Computed values

Within r²SCAN+U, Sr$_{3}$Cr$_{2}$O$_{6}$ (I4/mmm, no. 139) (remark: the magnetic order is undecided) is found to have a net magnetic moment μ of 0.0 Bohr magnetons per atom.

Within HSE, RbSrI3 (Cmcm) is found to have a theoretical direct gap E$_{g}$^dir of 4.92 eV and a theoretical electronic band gap E$_{g}$ with SOC included of 4.49 eV.

Within r²SCAN, the (0001) Sr$_{3}$Ga$_{2}$O$_{6}$ surface (R$\bar{3}$, no. 148) is found to have a surface energy σ of 0.9 J/m^2.

Within r²SCAN+rVV10, CsTe$_{4}$ (P2$_{1}$/c, no. 14) is found to have a net magnetic moment μ of 0.0 Bohr magnetons per atom.

the (111) MnGa$_{3}$ surface (P4$_{2}$/mnm, no. 136) was studied in r²SCAN, where its work function equals 4.2 eV.

Within r²SCAN, the (011) HfSbTe surface (Immm, no. 71) is found to have a work function of 4.8 eV.

Within r²SCAN+rVV10, SrBi2W4O16 (C2/c) is found to have a net magnetic moment μ of 0.0 Bohr magnetons per atom.

BiCu$_{3}$O$_{6}$ (Cmmm, no. 65) was studied in r²SCAN, where its bulk modulus B equals 164 GPa.

ferropseudobrookite (ferrous dititanate) was studied in HSE, where its Young's modulus calculated with HSE06 equals 182 GPa, its shear modulus G equals 68.1 GPa and its B (HSE06) equals 190 GPa.

CeCrB$_{4}$ (Pbam, no. 55) (double counting: fixed, bands: r2scan, kelvin: 300) was studied in r²SCAN+DMFT at 300 K with a fixed double counting and no 4f levels on trivalent Ce, where its magnetic-ion contribution to the states at the poorer edge of the DMFT gap (0 if there is no gap or a wide band sets it) equals 0.00 %.

the (100) MgGa surface (I4$_{1}$/a, no. 88) was studied in GGA-PBEsol, where its work function equals 3.7 eV.

Measurements on MnSb2F12 (P-1) find a volume of 14.37 Å³/atom (diffraction). Within r²SCAN+rVV10, MnSb2F12 (P-1) is found to have an atomic volume of 13 Å^3/atom.

Within r²SCAN, Zr$_{3}$V$_{3}$C (Fd$\bar{3}$m, no. 227) is found to have a formation enthalpy of -0.2 eV/atom.

MoAlGe (Fdd2, no. 43) was studied in r²SCAN, where its density equals 7.25 g/cm3, its energy relative to competing phases equals 9 meV per atom, its cohesive energy (E$_{coh}$) equals 4.62 eV/atom and its DOS at E$_{F}$ equals 0.58 per eV per atom.

Within r²SCAN, Cu$_{3}$PSe$_{4}$ (copper selenophosphate) (Pmn2$_{1}$, no. 31) is found to have a density of 5.48 g/cm3, an energy relative to competing phases of -18 meV per atom and a cohesive energy (E$_{coh}$) of 3.36 eV/atom.

In the lab, NiPtF6 (R-3) shows a volume of 12.00 Å³/atom (diffraction). Within r²SCAN+U, NiPtF$_{6}$ (R$\bar{3}$, no. 148) is found to have an atomic volume of 12 Å^3/atom.

Within HSE, Zn$_{2}$Sb$_{2}$O$_{7}$ (C2/c, no. 15) is found to have a theoretical band gap of 3.6 eV.

SrCuZn(PO$_{4}$)$_{2}$ (P$\bar{1}$, no. 2) was studied in r²SCAN+U+rVV10, where its shear modulus G equals 49 GPa and its elastic modulus equals 126 GPa.

Ca$_{2}$(Se$_{2}$O$_{5}$)(SeO$_{3}$) (P$\bar{1}$, no. 2) was studied in derived from the RPA on the volume (on r²SCAN's orbitals), where its density (RPA) equals 3.803 g/cm3.

NaBaBS$_{3}$ (P2$_{1}$/c, no. 14) was studied in r²SCAN+rVV10, where its atomic volume equals 23 Å^3/atom.

the (001) LiAlTiO$_{4}$ surface (P4$_{3}$22, no. 95) was studied in r²SCAN, where its surface energy σ equals 1.2 J/m^2.

Experimentally, AlSb (F-43m) has a bulk modulus of 58 GPa (zincblende). cubic aluminium antimonide was studied in a learned potential, Reuss's bound at 300 K, on a structure that the potential relaxed and DFT didn't, where its K$_{R}$ (300 K, MLIP) equals 58.1 GPa.

Within r²SCAN, TaNb$_{2}$W$_{2}$ (Cmcm, no. 63) is found to have a shear modulus G of 56 GPa and an elastic modulus of 156 GPa.

Within r²SCAN, the (211) Ag$_{3}$ZrTe$_{4}$ surface (P$\bar{4}$3m, no. 215) is found to have a surface energy σ of 0.4 J/m^2.